Calculated properties

* K4Pt2Te3Se (space group Cm), +0.8% biaxial strain in the (100) plane: DFT (PBEsol) volume 31 Å³/atom
* Sr5LaN4 (space group C2/m), biaxial ε_∥ = +0.5%, (100) plane: r2SCAN meta-GGA volume 24 Å³/atom
* VAu (space group P4/mmm), uniaxial [001] strain of +1.5%: r2SCAN meta-GGA volume 15 Å³/atom
* Ba2CaSb2 (space group P-3m1): HSE12 volume 41 Å³/atom
* Ni7GaAs2 (space group I4/mmm): DFT (PBEsol) volume 12 Å³/atom
* Cs2PbCrCl6 (space group Fm-3m), in the ferromagnetic phase: r2SCAN meta-GGA volume 30 Å³/atom
* Ca2RuBiO6 (space group Fm-3m): DFT (PBEsol) volume 14 Å³/atom
* Sc6Co2Ru3 (space group Immm): DFT (PBEsol) volume 17 Å³/atom
* HfGeN2O (space group I4mm): B3PW91 volume 15 Å³/atom
* IrMn3Ag2 (space group Pm): DFT (PBEsol) volume 15 Å³/atom
* Ca2V3O8 (space group C2/m), biaxial ε_∥ = -1.5%, (001) plane: DFT (PBEsol) volume 11 Å³/atom
* Hf3In2 (space group R-3m), pressure: 2 GPa: r2SCAN meta-GGA volume 21 Å³/atom
* BaHfSb2O8 (space group P-3m1): r2SCAN meta-GGA volume 18 Å³/atom
* Cu2ZnSiS2Se2 (space group P1): DFT (PBEsol) volume 19 Å³/atom
* RhCu4Ag4 (space group I4/mmm): PET-OMat-S (machine-learned potential) volume 15 Å³/atom
* Zn3Cd2S2Te3 (space group Cm): PET-OMAD-S+D3(BJ) (machine-learned potential) volume 25 Å³/atom
* CdI2-type HfSe2: r2SCAN+D3(BJ) volume 25 Å³/atom
* Ba6ZrO8 (space group Fm-3m): DFT (PBEsol) volume 20 Å³/atom
* RuCo3 (space group P-6m2): r2SCAN meta-GGA (remark: doubtful) volume 12 Å³/atom
* ordered Mg0.2Zn0.8Se0.2Te0.8 (space group R3m): r2SCAN meta-GGA volume 28 Å³/atom
* ordered Sn0.5Ge0.4375Si0.0625 (space group P3m1), biaxial ε_∥ = +1%, (11-20) plane: r2SCAN meta-GGA volume 29 Å³/atom
* ZrSiO4 (space group Cmmm): DFT (PBEsol) volume 10 Å³/atom; vs measured: ZrSiO4 (I41/amd): volume 10.91 Å³/atom (diffraction)
* HfSn2SiO8 (space group Immm): r2SCAN meta-GGA volume 11 Å³/atom
* ordered Ga0.25In0.75P0.75As0.25 (space group Pm): SCAN+rVV10 volume 25 Å³/atom
* Pt3AuGa4 (space group P4/mmm): DFT (PBEsol) volume 15 Å³/atom
* ordered ZnS0.5Se0.5 (space group Cm): DFT-LDA volume 20 Å³/atom
* POI3 (space group Pmn21), uniaxial [001] strain of +1.5%: r2SCAN+D3(BJ) volume 38 Å³/atom
* Y2ZrIr3 (space group P4/mmm): DFT (PBEsol) volume 19 Å³/atom
* Mg3CdO4 (space group Cmmm): DFT (PBEsol) volume 10 Å³/atom
* SiSe2 (space group Fd-3m): AM05 volume 50 Å³/atom; vs measured: SiSe2 (Ibam): volume 28.25 Å³/atom (diffraction)
* V6CrGe (space group Pm-3), +1.2% uniaxial strain along [001]: r2SCAN meta-GGA volume 13 Å³/atom
* Mn3Fe2Co2 (space group R3m), biaxial ε_∥ = -0.5%, (0001) plane: MEAM (force field) volume 12 Å³/atom